compound; space group; system; method; result; measured
Cr7V5O24; P1, No. 1; -; r2SCAN+U; formation energy -2.29 eV/atom; -
La3Ir9Pb2B4; C2/m, No. 12; spin-restricted; r²SCAN; formation energy -0.60 eV/atom; -
Ba2CuMoO6; I4/mmm, No. 139; -; HSE06; net magnetic moment 0.00 μB/atom; -
K2Mg5AlPb2; I4/mmm, No. 139; -; r²SCAN; net magnetic moment 0.00 μB/atom; -
MnTe; Cm, No. 8; -; r²SCAN; formation energy -0.52 eV/atom; MnTe (P63/mmc): formation enthalpy = -111.3 kJ/mol (powder, 298 K, calorimetry)
Cs3KHgSe3; P-62c; -; r2SCAN+rVV10; volume 39.8 Å³/atom; -
HfAl4C4; P-3m1, No. 164; -; r²SCAN; net magnetic moment 0.00 μB/atom; -
USeS; P-62m; -; r²SCAN; "density 8.72 g/cm³; energy above competing phases 24 meV/atom; cohesive energy 5.35 eV/atom"; -
Sc2V7O10; P1; -; r2SCAN+U; calculated band gap 1.87 eV; -
K4PbO4; P-1; no spin; PBE; formation energy -1.26 eV/atom; -
Mn4AsBr5; C2, No. 5; -; r2SCAN+U+rVV10; "largest atomic moment 4.36 μB; magnetisation 0.00 T; lead of parallel spins over the best other order -50 meV per magnetic atom"; -
TcP2O7; C2/c, No. 15; -; r²SCAN; "spin polarisation of a current along its best direction 0.0 %; largest altermagnetic splitting 0.00 eV; mean altermagnetic splitting 0.000 eV; lead of the best altermagnetic order over the best other -9.6 meV per magnetic atom"; -
BiAuS2; R-3m, No. 166; -; HSE06; calculated least direct gap 1.41 eV; -
Ni5Al3Si2; P4/mmm, No. 123; -; PBE; formation energy -0.55 eV/atom; -
La2YP2; I4mm, No. 107; -; r²SCAN; formation energy -1.38 eV/atom; -
LuTaO4; P2/c, No. 13; -; PBE; net magnetic moment 0.00 μB/atom; -
Li2Ni3I2O12; R-3, No. 148; -; r²SCAN; formation energy -0.83 eV/atom; -
Na4Gd2O5; I4/mmm; -; r²SCAN; volume 18.8 Å³/atom; -
Nb6InSn; Pm-3; -; PBE; "density 8.71 g/cm³; cohesive energy 6.00 eV/atom; states at Fermi level 1.86 per eV per atom"; -
Mn3In2TeO12; C2; -; r²SCAN; net magnetic moment 0.17 μB/atom; -
Cs4Sb2I3Cl9; P4mm, No. 99; -; HSEsol; calculated band gap 0.66 eV; -
Sr2Zn2SnN4; R-3m, No. 166; -; r2SCAN+rVV10; volume 13.7 Å³/atom; -
BiSb2Se2; C2/m, No. 12; -; HSE06; calculated least direct gap 0.50 eV; -
Rb2NaBiF6; Fm-3m, No. 225; -; HSEsol; calculated band gap 6.30 eV; -
CsMnHP3O10; C2, No. 5; -; r²SCAN; "largest atomic moment 3.30 μB; magnetisation 0.00 T; lead of parallel spins over the best other order -1 meV per magnetic atom"; -
ZrH2B2O4; P-4m2, No. 115; -; HSE06; calculated band gap 5.43 eV; -
K2Ti6O12S; C2/m, No. 12; -; r2SCAN+rVV10; volume 15.0 Å³/atom; -
AgAu2I3; Cmc2_1, No. 36; -; r2SCAN+rVV10; net magnetic moment 0.00 μB/atom; -
chalcopyrite MgSnAs2; -; -; r2SCAN+rVV10; formation energy -0.40 eV/atom; -
H2Cl2O5; Cm, No. 8; -; r2SCAN+D4; net magnetic moment 0.00 μB/atom; -
CsClO4; Cmcm, No. 63; -; r²SCAN; "density 3.31 g/cm³; energy above competing phases 18 meV/atom; cohesive energy 2.97 eV/atom"; CsClO4 (Pnma): density = 3.327 g/cm³ (298 K)
YB12; Fm-3m, No. 225; -; PBE; net magnetic moment 0.00 μB/atom; -